Simulation summary

tetragonal AgCdInSe$_{3}$ [I$\bar{4}$2d, No. 122], temperature: 300 by r2SCAN+rVV10 → highest principal lattice thermal conductivity (LTC) at room temperature from an r2SCAN phonon BTE calculation 0.81 W m⁻¹ K⁻¹, isotope-pure κ$_{ph}$ at room temperature, averaged over directions (BTE, r2SCAN) 0.80 W m⁻¹ K⁻¹, Γ$_{4ph}$/Γ$_{total}$ of heat-carrying phonons at room temperature (r2SCAN, BTE) 37.6 %, κ-weighted median phonon MFP (r2SCAN, BTE, 300 K) 14.3 nm, lattice thermal conductivity κ$_{a}$ at room temperature from r2SCAN BTE calculations 0.81 W m⁻¹ K⁻¹, lattice thermal conductivity along the b axis at room temperature (BTE, r2SCAN) 0.81 W m⁻¹ K⁻¹
monoclinic LiCoPO$_{4}$ [Cc, No. 9] by r2SCAN+U → B$_{0}$ 65 GPa
orthorhombic Ag$_{3}$Cd$_{2}$(151) surface [Fdd2, No. 43] by r2SCAN → surface formation energy 0.88 J m⁻²
orthorhombic SnSb$_{2}$O$_{5}$ [Pnma, No. 62] by the Bethe-Salpeter equation (on r2SCAN's bands) → BSE binding energy of the lowest singlet exciton 0.343 eV, E(S$_{1}$) − E(T$_{1}$) 189.2 meV, offset above S$_{1}$ of the lowest singlet exciton that is not optically dark 343 meV
orthorhombic Tl$_{2}$Ag$_{2}$GeTe$_{4}$(120) surface [Fmm2, No. 42] by r2SCAN+rVV10 → surface formation energy 0.38 J m⁻²
tetragonal In$_{2}$AlP$_{3}$ [I$\bar{4}$m2, No. 119] by HSE06 → calculated bandgap energy 2.10 eV
BaGa2Sb2O7 [R32], (0001) surface by r2SCAN → ionization potential 4.54 eV
cubic GdMn$_{3}$V$_{4}$O$_{12}$ [Im$\bar{3}$, No. 204] by Boltzmann equation in the hybrid HSE06 (remark: without scattering by spins) → ratio of κ$_{L}$ along the most conductive direction to that along the least conductive at room temperature (Boltzmann transport, HSE06) 1.00, phonon thermal conductivity κ$_{ph}$ in the direction where it is lowest, from the Boltzmann equation with HSE06 at room temperature 4.15 W m⁻¹ K⁻¹, average lattice thermal conductivity at room temperature from the Boltzmann transport equation (HSE06) 4.15 W m⁻¹ K⁻¹
monoclinic ScV$_{2}$O$_{6}$ [P2$_{1}$/c, No. 14] by r2SCAN+U → shear modulus of elasticity 69 GPa, Young's modulus 183 GPa
CdAlBiTe [R3m] by r2SCANh → calculated bandgap energy 0.80 eV
hexagonal Sc$_{2}$O$_{2}$S [P6$_{3}$/mmc, No. 194] by AMSET without the carriers' screening of phonons (r2SCAN's bands fitted to HSE06's, with spin-orbit coupling) → polar optical phonon (POP) fraction of intrinsic hole scattering at 600 K 90 %, thermoelectric power factor (PF) anisotropy ratio, best/worst axis, with hole doping optimized for the best axis (AMSET, T = 600 K) 36.8, AMSET best-axis power factor S²σ at optimal hole doping at 600 K 11.3 μW/(cm K²), p-type conductivity at p = 10¹⁹ cm⁻³ and 600 K (AMSET) 10 S/cm, μ$_{p}$ from AMSET at 600 K and 10¹⁹ holes/cm³ 6 cm² V⁻¹ s⁻¹
monoclinic Y$_{2}$GeTe$_{4}$ [C2/m, No. 12] by HSE06 → calculated direct band gap 1.47 eV
orthorhombic VSCl [Pmmn, No. 59] by r2SCAN → atomic volume 21.3 Å³/atom
rhombohedral La$_{3}$BiO$_{6}$ [R$\bar{3}$, No. 148] by HSE06 → calculated direct band gap 3.97 eV
BeHgSi2As4 [I-4] by HSE06 → calculated direct band gap 1.85 eV
hexagonal Sc$_{3}$SeS$_{2}$(10$\bar{1}$0) surface [P6$_{3}$/mmc, No. 194] by r2SCAN → WF 3.08 eV
tetragonal Mg$_{2}$CdTe$_{3}$ [I$\bar{4}$m2, No. 119] by r2SCAN+rVV10 → D$_{calc}$ 4.45 g/cm3, E$_{compound}$ − E$_{competing}$ phases 2 meV atom⁻¹, cohesive energy 2.94 eV per atom
VAl12 [Im-3] by r2SCAN → maximum local magnetic moment 1.26 μ_B, μ_0M_s 0.09 T, absolute spin polarisation at the Fermi level 42 %, energetic preference for ferromagnetism over the lowest-lying alternative ordering 67 meV per magnetic atom
trigonal CaIr$_{2}$P$_{2}$ [P3$_{2}$21, No. 154] by a model fitted to full electron-phonon transport (PBEsol, on bands fitted to HSE06's, with spin-orbit coupling) (remark: not converged) → maximum p-type power factor (direction-averaged, from a model fitted to full matrix elements) 17 μW/(cm K²), n-type PF_max (averaged over directions, model fitted to full electron-phonon matrix elements) 12 μW/(cm K²)
rhombohedral Fe$_{5}$Ir$_{3}$ [R$\bar{3}$m, No. 166] by r2SCAN+rVV10 (remark: the magnetic order is undecided) → net magnetization 2.03 μB per atom
tetragonal Pd$_{8}$In$_{2}$Te(001) surface [P4/mmm, No. 123] by r2SCAN → surface formation energy 0.99 J m⁻²
trigonal Fe$_{2}$Ni$_{9}$Sb(02$\bar{2}$1) surface [P$\bar{3}$m1, No. 164] by r2SCAN → WF 4.88 eV
NdPd2Ag3 [Imm2] by Meep, on r2SCAN → wire-grid ER (365 nm) 20.7 dB, TM transmittance of the wire grid at 365 nm 64 %
brookite TiO$_{2}$ by HSE06+D3 → atomic volume 10.4 Å³/atom [experiment: volume = 10.72 Å³/atom (diffraction)]